Crystal, Symmetry, System, experiment, Method, Remark, Calculated VBM–CBM gap [eV]
Sr2ErBiO6 (strontium erbium bismuth oxide), #14, -, -, DFT (r2SCAN), 4f levels left out, 2.79
Y7HgS5 (yttrium mercury sulfide), #63, -, -, r²SCAN+rVV10, -, 0.00
Cd3ZnS4 (cadmium zinc sulfide), #215, -, -, hybrid DFT (HSE06), -, 2.33
pyrochlore-type O7Sc2Si2, -, -, -, r²SCAN+rVV10, -, 4.33
Cs6BaBr8 (cesium barium bromide), #148, -, -, hybrid DFT (HSE06), -, 5.37
Ba2GeSe4, Pnma, -, -, hybrid DFT (HSE06), -, 2.23
Al40O96SbSc23, #21, -, -, hybrid DFT (HSE06), -, 3.99
K4(CO3)2·3H2O, C2/c, -, -, GW (G0W0 from r²SCAN), -, 7.80
Y-Zn-Bi compound Y5Zn2Bi, #140, -, -, DFT (r2SCAN), -, 0.00
Si4Te3Se, P2/c, -, -, hybrid DFT (HSE06), -, 0.00
Ag2In2STe3, #5, -, -, an optimally tuned hybrid with spin-orbit coupling, -, 1.14
InGaSnO5 (indium gallium tin oxide), #10, -, -, hybrid DFT (HSE06), -, 3.32
BaGd2O10Si3, #11, -, -, hybrid DFT (HSE06), -, 6.54
Y3InO6 (yttrium indium oxide), #206, -, "Y1.5In0.5O3 (alloy, Ia-3): band gap = 4.7 eV (film, UV-vis transmission)", hybrid DFT (HSE06), -, 4.04
AgZn2AlSe4 (silver zinc aluminum selenide), #121, -, -, G0W0 with spin-orbit coupling, -, 2.49
LaNbO4 (lanthanum niobium oxide), #36, -, "LaNbO4 (monoclinic fergusonite, C2/c): band gap = 4.35 eV (powder, UV-vis diffuse reflectance)", hybrid DFT (HSE06), -, 4.42
La15O72ScSi24, #1, -, -, hybrid DFT (HSE06), -, 6.12
TlBa16Al31O64 (thallium barium aluminum oxide), #1, -, -, DFT (r2SCAN), -, 3.51
Ag3BiSe4 (silver bismuth selenide), #14, -, -, r²SCANh, -, 0.71
Nowotny–Juza AsLiMg, -, -, -, hybrid DFT (HSE06), -, 1.94
O6SnSrTe, #149, -, -, hybrid DFT (HSE06), -, 4.59
Na2O7P2Zn, #14, -, -, hybrid DFT (HSE06), -, 6.14
1T-Te2Zr, -, -, -, r²SCAN+rVV10, -, 0.00
GeMoO2, #2, -, -, DFT (r2SCAN), -, 0.00
In5Sb3SnTe, #1, -, -, hybrid DFT (HSE06), -, 0.30
Ag7Cd16Ga8KS32, #8, spin-unpolarized, -, r²SCANh, -, 2.28
O32SbV8Y7, #82, -, -, r²SCANh, -, 3.05
PdP2 (palladium phosphide), #15, -, band gap = 0.65 eV, hybrid DFT (HSE06), -, 1.00
pyrochlore Er2Hf2O7, -, -, -, hybrid DFT (HSE06), 4f levels left out, 4.46
GeK3Te3, #15, -, -, an optimally tuned hybrid with spin-orbit coupling, -, 2.50
SrCu3As2 (strontium copper arsenide), #12, -, -, r²SCAN+rVV10, -, 0.00
petedunnite (CaO6Si2Zn), #15, -, -, DD-r²SCANH with spin-orbit coupling, -, 8.10